First-principles data

Na2Ta2Se3S [P3m1, #156] by MGGAC => hole mass (harmonic mean over directions) 0.636 m_e
Pb2FeTaO6 (lead iron tantalate) [Pmm2, #25] by PBEsol+DMFT (remark: not the ground state) => calculated band gap 1.52 eV
In5NP2As2 [R3m, #160] by PBEsol => volume 24.4 Å³/atom
Nb2CS2 [R-3m] by vdW-DF-cx => density of states within about 0.2 eV of the Fermi level 0.324 states/eV per atom
SrMn3O4 [Cmmm, #65] by r2SCAN-L => density of states within about 0.2 eV of the Fermi level 0.297 states/eV per atom, spin polarisation near the Fermi level -43.67 %, largest spin moment on one atom 3.884 μB
CrPd2Ag [P4/mmm, #123], at 4 GPa by PET-OMat-S (machine-learned potential) => volume 15.2 Å³/atom
CSe2 (carbon diselenide) [Cmce, #64] by mTASK => mean electron mass 1.81 m_e
wurtzite cadmium selenide, [0001]–[11-20] shear strain: +6.75% by EV93 => hole mass (harmonic mean over directions) 0.338 m_e; vs measured: unstrained CdSe (P63mc): hole mass = 0.6 m_e (density-of-states)
Nb5Si3 (pentaniobium trisilicide) [I4/mcm, #140], uniaxial strain ∥ [100]: -1.5% by HSE06 => calculated band gap 0.00 eV; vs measured: unstrained Nb5Si3 (I4/mcm): band gap = 0 eV (metallic, no gap)
CuZrF6 (copper(II) hexafluorozirconate) [P-3, #147] by PBEsol => volume 15.0 Å³/atom
Ta3Ru3Pd2 [Pmmm], -0.75% biaxial strain in the (100) plane by MS-PBEl => density of states within about 0.2 eV of the Fermi level 0.703 states/eV per atom
C3H5AuFAs [P2_1/m, #11] by HSE06+D3(BJ) (remark: doubtful: it includes the strain energy of another functional's geometry) => energy of formation 0.10 eV/atom
Ta2Fe3Co [P6_3/mmc, #194] by PBEsol => energy of formation -0.26 eV/atom
NaNCO [R3m, #160], at 12 GPa by PBEsol => volume 10.9 Å³/atom; vs measured: NaNCO (R3m) at ambient pressure: volume = 13.93 Å³/atom (diffraction)
BeFe2O4 (beryllium ferrite) [Pnma, #62] by PBE+U => volume 9.7 Å³/atom
C20H16 [P-1, #2], at 1.5 GPa by TPSS (remark: doubtful) => hole mass (harmonic mean over directions) 2.751 m_e